Calculated properties

compound & space group & case & method & result & measured \\
\hline
Sn3CuO4 & - & sheet & DFT-r2SCAN & lattice parameter a 3.902 Å; length of lattice vector b 7.293 Å; out-of-plane distance between the outermost atoms 2.411 Å & - \\
MnRh2Ga & Fm-3m & Ni substituting for Mn, 12.5% Ni & DFT-r2SCAN & lattice parameter a 6.009 Å; mean distance between the dopant and its 8 nearest neighbours 2.568 Å; relative variation of the volume per atom -0.611 % & - \\
monoclinic La2Zn5Sn & P21/m, #11 & Ca-on-La substitution (Ca_La) (15-fold site), 1/8 substitution & DFT-r2SCAN & lattice parameter a 4.519 Å; length of lattice vector b 9.109 Å; lattice constant c 8.629 Å; mean distance between the dopant and its 15 nearest neighbours 3.231 Å; relative variation of the volume per atom -0.753 % & - \\
YAuOSe & Cmme & - & DFT-r2SCAN & lattice parameter a 5.592 Å; length of lattice vector b 5.623 Å; lattice constant c 9.570 Å & - \\
rhombohedral Ga3Al3B2P8 & R3m, #160 & - & DFT-r2SCAN & lattice parameter a 3.712 Å; lattice constant c 73.40 Å & - \\
monoclinic ZnMoO4 & P21/c, #14 & Cr-on-Mo substitution (Cr_Mo), 1/4 substitution & DFT-PBEsol & lattice parameter a 5.852 Å; length of lattice vector b 10.13 Å; lattice constant c 11.48 Å; mean distance between the dopant and its 4 nearest neighbours 1.640 Å; relative variation of the volume per atom -5.912 % & - \\
tetragonal La2NiCu3Si4 & P-4m2, #115 & - & DFT-PBEsol & lattice parameter a 4.108 Å; lattice constant c 9.711 Å & - \\
tetragonal V2MoAl & P42/mmc, #131 & Re-on-Mo substitution (Re_Mo), 1/8 substitution & DFT-r2SCAN & lattice parameter a 4.784 Å; lattice constant c 4.939 Å; mean distance between the dopant and its 14 nearest neighbours 2.788 Å; relative variation of the volume per atom -0.424 % & - \\
orthorhombic Zr3AlC & Cmcm, #63 & - & DFT-r2SCAN & lattice parameter a 3.409 Å; length of lattice vector b 11.68 Å; lattice constant c 9.147 Å & - \\
SrMgPd & - & thin film exposing the (100) face, roughly 8 angstroms thick & DFT-PBEsol & lattice parameter a 4.461 Å; length of lattice vector b 8.630 Å; average nearest-neighbor distance ⟨dNN⟩ 2.794 Å; out-of-plane distance between the outermost atoms 6.426 Å & - \\
trigonal Cd3ZnS4 & P3m1, #156 & Mn-on-Zn substitution (Mn_Zn) (site 1 of 2), 1/6 substitution & DFT-r2SCAN & lattice parameter a 4.071 Å; lattice constant c 26.76 Å; mean distance between the dopant and its 4 nearest neighbours 2.481 Å; relative variation of the volume per atom 0.427 % & - \\
Cd5ZnSe4Te2 & P3m1 & P substituting for Se (site 2 of 4), 1 in 16 & DFT-r2SCAN & lattice parameter a 4.350 Å; lattice constant c 21.72 Å; mean distance between the dopant and its 4 nearest neighbours 2.417 Å; relative variation of the volume per atom -0.704 % & - \\
monoclinic Rb2YScSe4 & P2/m, #10 & Lu-on-Sc substitution (Lu_Sc), 1/4 substitution & DFT-r2SCAN & lattice parameter a 7.172 Å; length of lattice vector b 4.139 Å; lattice constant c 8.279 Å; mean distance between the dopant and its 6 nearest neighbours 2.843 Å; relative variation of the volume per atom 0.797 % & - \\
InGaBi2 & I-42d & - & DFT-r2SCAN & lattice parameter a 6.564 Å; lattice constant c 13.05 Å; ρ 7.116 g/cm3; average nearest-neighbor distance ⟨dNN⟩ 2.798 Å; minimum atomic pair distance r_min 2.757 Å & - \\
tetragonal Pt4Ag5 & I4/mmm, #139 & Cu-on-Pt substitution (Cu_Pt), 1/12 substitution & DFT-r2SCAN & lattice parameter a 8.553 Å; lattice constant c 3.975 Å; mean distance between the dopant and its 12 nearest neighbours 2.800 Å; relative variation of the volume per atom -0.749 % & - \\
TaPd & P4/nmm & - & DFT-r2SCAN & lattice parameter a 3.287 Å; lattice constant c 6.072 Å & - \\
triclinic Ca2AlGeAs & P-1, #2 & - & DFT-r2SCAN & lattice parameter a 4.265 Å; length of lattice vector b 6.613 Å; lattice constant c 8.734 Å & - \\
monoclinic KHClI & Pm, #6 & - & DFT-HSE06 & lattice parameter a 4.931 Å; length of lattice vector b 4.696 Å; lattice constant c 6.875 Å & - \\
tetragonal MgF2 & - & O-on-F substitution (O_F), biaxial ε∥ = -1% on (001), doping level 1/16 & DFT-PBEsol & lattice parameter a 4.579 Å; lattice constant c 3.086 Å; mean distance between the dopant and its 3 nearest neighbours 2.018 Å; relative variation of the volume per atom 0.341 % & - \\
cubic NpO2 & Fm-3m, #225 & Ta-on-Np substitution (Ta_Np), 1/8 substitution & DFT-PBEsol & lattice parameter a 5.290 Å; mean distance between the dopant and its 8 nearest neighbours 2.144 Å; relative variation of the volume per atom -2.076 % & - \\
orthorhombic UTcC2 & Pnma, #62 & - & DFT-r2SCAN & lattice parameter a 5.589 Å; length of lattice vector b 3.155 Å; lattice constant c 11.01 Å; ρ 12.31 g/cm3; average nearest-neighbor distance ⟨dNN⟩ 2.169 Å; minimum atomic pair distance r_min 2.091 Å & a = 5.4, b = 3.22, c = 10.9 Å (on the paper's own axes) \\
rhombohedral Ta2CrCo3 & R-3m, #166 & - & DFT-r2SCAN & lattice parameter a 4.806 Å; lattice constant c 11.37 Å & - \\
tetragonal Rh3Co4 & I4/mmm, #139 & Cu-on-Co substitution (Cu_Co) (site 2 of 2), 1/20 substitution & DFT-PBEsol & lattice parameter a 2.607 Å; lattice constant c 24.55 Å; mean distance between the dopant and its 12 nearest neighbours 2.558 Å; relative variation of the volume per atom 0.257 % & - \\
chalcopyrite AgAlS2 & I-42d & B substituting for Al, 1 in 10 & DFT-HSE06 & lattice parameter a 5.708 Å; lattice constant c 10.22 Å; mean distance between the dopant and its 4 nearest neighbours 1.954 Å; relative variation of the volume per atom -2.753 % & - \\